Calculated properties

Rb₂In₂Te₆O₁₆ (P1̄)
functional: BEEF-vdW
atomic volume: 19 Å^3/atom
expt.: volume = 17.27 Å³/atom (298 K, diffraction)

β-K₂SO₄
functional: LAK
atomic volume: 15 Å^3/atom
expt.: volume = 15.17 Å³/atom (15 K, diffraction)

MoF₅ (C2/m)
functional: revPBE+D3
remark: D3 may have made this false
atomic volume: 16 Å^3/atom
expt.: volume = 14.65 Å³/atom (diffraction)

Ba₄Ge₃S₉Cl₂ (P6₃)
functional: DFT (PBE)
atomic volume: 29 Å^3/atom
expt.: volume = 27.96 Å³/atom (293 K, diffraction)

spinel In₂HgS₄
functional: DFT (PBEsol)
atomic volume: 23 Å^3/atom
expt.: volume = 22.57 Å³/atom (diffraction)

Sn₅Ba (P6/mmm)
functional: revPBE
atomic volume: 32 Å^3/atom

L21 GaNbNi₂
functional: DFT (PBE)
atomic volume: 13 Å^3/atom

ThOTe (P4/nmm)
functional: B3LYP
remark: it relaxed far from the starting structure
atomic volume: 39 Å^3/atom
expt.: volume = 21.47 Å³/atom (diffraction)